HSE run on α-P4S3 finished: mean atomic volume = 31.4 A^3/atom [measured: volume = 24.29 Å³/atom (diffraction)]
HSE06+D3 run on Ni3Sn4 [C2/m] finished: mean atomic volume = 16.8 A^3/atom [measured: volume = 17.86 Å³/atom (diffraction)]
r2SCAN+rVV10 run on Cu3SbSe4 [I-42m] finished: mean atomic volume = 22.3 A^3/atom [measured: volume = 22.59 Å³/atom (diffraction)]
LDA run on L21 Fe2MnSi finished: mean atomic volume = 10.2 A^3/atom [measured: volume = 10.92 Å³/atom (diffraction)]
r2SCAN+D4 run on half-Heusler HoNiSb finished: mean atomic volume = 20.5 A^3/atom [measured: volume = 20.74 Å³/atom (diffraction)]
RPBE run on B27-TiB finished: mean atomic volume = 10.9 A^3/atom [measured: volume = 10.67 Å³/atom (diffraction)]
vdW-DF2 run on SmAlO3 [Pnma] finished: mean atomic volume = 11.2 A^3/atom [measured: volume = 10.46 Å³/atom (diffraction)]
OFR2 run on TlBiTe2 [R-3m] finished: mean atomic volume = 34.2 A^3/atom
HSE run on C15 ScNi2 finished: mean atomic volume = 13.6 A^3/atom [measured: volume = 13.72 Å³/atom (diffraction)]
r2SCAN+rVV10 run on CsCl-type TlI [Pm-3m] finished: mean atomic volume = 36.7 A^3/atom [measured: volume = 36.99 Å³/atom (diffraction)]
GGA-PBE run on KZn4(BO3)3 [P2/c] finished: mean atomic volume = 13.3 A^3/atom [measured: volume = 12.70 Å³/atom (diffraction)]
optB86b-vdW run on Cr2O3 [R-3c] finished: mean atomic volume = 9.5 A^3/atom [measured: volume = 9.64 Å³/atom (298 K, diffraction)]